* tetragonal LiLuO<sub>2</sub> [I4<sub>1</sub>/amd, no. 141]: PW91 calculated direct band gap 3.946 eV
* BaCd2Sb2 [P-3m1]: PET-OMAD-S (machine-learned potential) cell volume per atom 31.4 Å³ per atom
* orthorhombic Rb<sub>2</sub>NiTe<sub>2</sub> [Immm, no. 71]: r2SCAN+rVV10 cell volume per atom 33.1 Å³ per atom
* orthorhombic TaTe<sub>2</sub> [Pnma, no. 62]: SevenNet-0 (machine-learned potential) (remark: doubtful: it includes the strain energy of another functional's geometry) heat of formation -0.40 eV/atom
* PtMo3Te8 [Pmm2], +1.5% biaxial strain in the (010) plane: rVV10 average DOS within approximately ±0.4 eV of the Fermi level 0.431 states/eV per atom, E<sub>strain</sub> 3.803 meV/atom, avg. in-plane stress (+ = tension) 1.509 GPa
* double perovskite Ba<sub>2</sub>NiWO<sub>6</sub>: PBE0 calculated energy gap 4.99 eV [experimental value: band gap 3.2 eV (powder, UV-visible diffuse reflectance)]
* trigonal NbSiC<sub>2</sub> [P3m1, no. 156], P3m1 ordering, 38% unlike pairs: r2SCAN (remark: doubtful: it includes the strain energy of another functional's geometry) relative energy taking the P3m1 atomic ordering with 25% unlike-species pairs as zero 67.14 meV/atom
* vacancy-ordered double perovskite Cs<sub>2</sub>SnCl<sub>6</sub> [Fm-3m, no. 225]: r2SCAN cell volume per atom 31.8 Å³ per atom [experimental value: volume 30.77 Å³/atom (diffraction)]
* cubic TiGeO<sub>4</sub> [F-43m, no. 216], in the SiGeO<sub>4</sub> lattice: HSE06 calculated direct band gap 6.986 eV
* tetragonal Sr<sub>2</sub>ZrTiO<sub>6</sub> [I4/m, no. 87]: PBE calculated direct band gap 2.556 eV
* InI, ultrathin sheet: r2SCAN harmonic mean of the directional hole effective masses 0.253 mₑ
* trigonal InGaAlSb<sub>3</sub> [P3m1, no. 156]: HSE06 calculated energy gap 0.17 eV
* B<sub>2</sub>PN, ultrathin sheet, uniaxially strained by +1.6% along a shortest lattice vector: HSE06 calculated energy gap 2.89 eV
* Cd2SSe [P-4m2]: PBEsol effective mass of electrons 0.08 mₑ
* antifluorite Mg<sub>2</sub>Ge: PBEsol cell volume per atom 21.5 Å³ per atom
* rhombohedral Ge<sub>5</sub>Si<sub>9</sub> [R3m, no. 160]: PBEsol heat of formation 0.01 eV/atom
* monoclinic GaAl<sub>2</sub>BN<sub>4</sub> [Cm, no. 8]: PBE harmonic mean of the directional hole effective masses 0.611 mₑ
* orthorhombic Ba<sub>3</sub>HfTi<sub>2</sub>O<sub>9</sub> [Pmm2, no. 25], biaxially strained by +1.2% in the (100) plane: PBE lattice parameter a 4.057 Å, cell parameter along the b axis 12.28 Å, length of lattice vector c 4.233 Å, ρ 6.539 g/cm³, average nearest-neighbor distance ⟨d<sub>NN</sub>⟩ 2.133 Å, shortest Ba nearest-neighbour distance 2.819 Å
* BN, sheet, +3% biaxial strain in its plane: PBE lowest zone-center optical phonon frequency (negative if imaginary) 805.7 1/cm
* cubic GeSi<sub>7</sub> [P-43m, no. 215]: r2SCAN (remark: doubtful: it includes the strain energy of another functional's geometry) heat of formation 0.01 eV/atom
* tetragonal CsTiICl<sub>2</sub> [P4/mmm, no. 123], uniaxial strain ∥ [100]: -2.25%: PBEsol length of lattice vector c 5.696 Å, ρ 4.321 g/cm³, average nearest-neighbor distance ⟨d<sub>NN</sub>⟩ 2.791 Å, shortest Ti nearest-neighbour distance 2.478 Å, longest Ti bond length in the first coordination shell 2.848 Å, ⟨ε<sub>⊥</sub>⟩ 0.905 %
* trigonal PdAgCuSb [P3m1, no. 156]: PBE (remark: doubtful: it includes the strain energy of another functional's geometry) heat of formation 0.11 eV/atom
* B2 VRu [Pm-3m]: optB88-vdW average DOS within approximately ±0.2 eV of the Fermi level 1.672 states/eV per atom, Fermi velocity averaged over the Fermi surface 2.963 10⁵ m/s
* orthorhombic Zr<sub>2</sub>VRu<sub>3</sub>Si<sub>3</sub> [Amm2, no. 38], shear strain of +5.4% between the [100] and [010] directions: TPSS average DOS within approximately ±0.2 eV of the Fermi level 0.602 states/eV per atom, spin polarization P close to the Fermi level 23.96 %, largest local magnetic moment (spin contribution) 1.081 Bohr magnetons